First-principles data

ZnCdHg4Se2Te4 (space group C2, No. 5)
functional: HSE06
volume per atom: 31.6 Å³/atom

C4OS5 (space group Pc), at 2 GPa
functional: r²SCAN+D3(BJ)
lattice parameter along the a axis: 3.727 Å
unit-cell edge length b: 10.34 Å
c-axis length: 8.548 Å
ρ_calc: 2.313 g cm⁻³
⟨d_NN⟩: 1.530 Å
measured: C4OS5 (Pc): a = 3.964, b = 11.021 Å (single crystal, 294 K, single-crystal X-ray diffraction, on the paper's own axes)

Rh10SnGe5 (space group Pm, No. 6)
functional: r²SCAN
min. Sn–1NN distance: 2.637 Å
distance from tin to the furthest atom in its first coordination sphere: 3.164 Å

ZrMoWO8 (space group Cm, No. 8)
functional: PBEsol
remark: doubtful
harmonic average of the effective mass of holes over crystal directions: 2.015 m0

CaAuBi (space group P63mc, No. 186)
functional: PBEsol
mean density of states in a window of roughly ±0.2 eV centred on E_F: 0.157 states/eV per atom

NiSi2P3 (space group Cm, No. 8), Cm ordering
functional: HSE06
calculated band gap: 0.00 eV

ZnCdS4 (space group P21/c)
functional: r²SCAN
E_f: -0.50 eV/atom

MgSnO3 (space group Cmcm, No. 63)
functional: WC
effective mass of electrons: 0.24 m0

Rb2MgH4 (space group I4/mmm, No. 139)
functional: PBEsol
volume per atom: 16.9 Å³/atom

CoAu5In2Bi2 (space group P3m1, No. 156), under 0.5 GPa
functional: PBEsol+DMFT
largest paramagnetic-state d-shell local moment at long times: 0.401 μB
largest instantaneous d-shell magnetic moment: 1.446 μB
mass enhancement factor: 1.326

SnTe (space group Pnma, No. 62), +1.6% biaxial strain parallel to (100)
functional: r²SCAN+rVV10
lattice parameter along the a axis: 12.18 Å
unit-cell edge length b: 4.497 Å
c-axis length: 4.853 Å
ρ_calc: 6.153 g cm⁻³
⟨d_NN⟩: 2.951 Å
min. Te–1NN distance: 2.951 Å
measured: unstrained SnTe (β, cubic, Fm-3m): density = 6.445 g/cm³

La2WO6 (space group Pmn21), -2.25% biaxial strain in the (001) plane
functional: rev-vdW-DF2
effective mass of electrons: 1.39 m0